Simulation summary

crystal & symmetry & system & theory & remark & result & measured \\
\hline
MgAsF5 & Immm & - & DFT-HSE06 & - & mean atomic volume 13.6 Å³/atom & - \\
Ni4BPb & P4/mmm & - & optB88-vdW & without LO-TO splitting & maximum zone-center phonon frequency (no LO-TO splitting) 485 cm-1 & - \\
ScI3 & P63/m & started as P63 & PET-OMAD-S+D3(BJ) (machine-learned potential) & doubtful: it relaxed to a cell whose proportions differ from the given one's by over 8% & mean atomic volume 35.1 Å³/atom & - \\
AlFeSn & I4mm & - & DFT-r2SCAN & - & elastic constant C$_{12}$ 92.57 GPa; elastic constant C$_{13}$ 105.7 GPa; elastic constant C$_{33}$ 164.9 GPa; elastic constant C$_{44}$ 93.63 GPa; largest local magnetic moment (spin contribution) 1.397 μ_B; Poisson's ratio (Voigt–Reuss–Hill average) 0.292 & - \\
Al$_4$TiZr & F-43m & - & PET-OMAD-S (machine-learned potential) & - & longitudinal sound velocity v$_l$ (polycrystalline) 7.245 km/s; isotropic aggregate V$_S$ 4.496 km/s; Debye temperature (elastic) 579.2 K & - \\
paramelaconite (Cu$_4$O$_3$) & - & (110)-plane biaxial strain: -0.8% & HISS & - & largest local magnetic moment (spin contribution) 0.754 μ_B & unstrained Cu4O3 (I41/amd): ordered moment 0.46 μB (single crystal, for Cu, single-crystal neutron diffraction) \\
NbOCl2 & C2/m & - & DD-r2SCANH & - & computed E$_{gap}$ 2.17 eV & - \\
CeCu2P2 & I4/mmm & - & PET-OMat-S (machine-learned potential) & without LO-TO splitting & maximum zone-center phonon frequency (no LO-TO splitting) 271 cm-1 & - \\
RuTa$_4$ & I4/m & - & rev-vdW-DF2 & - & mean atomic volume 17.0 Å³/atom & - \\
Al$_{15}$La$_3$O$_{37}$Ti$_5$ & Cc & - & DFT-HSE06 & - & mean atomic volume 10.4 Å³/atom & volume 9.93 Å³/atom (293 K, diffraction) \\
NiO2F & C2221 & - & DFT-PBEsol & - & lowest q = 0 optical phonon frequency ν$_{opt}$ (minus sign if imaginary) 123.0 cm-1 & - \\
Ba$_3$BiNa$_3$Sb$_2$ & P-62m & - & optB88-vdW & - & average electron effective mass 0.12 m_0 & - \\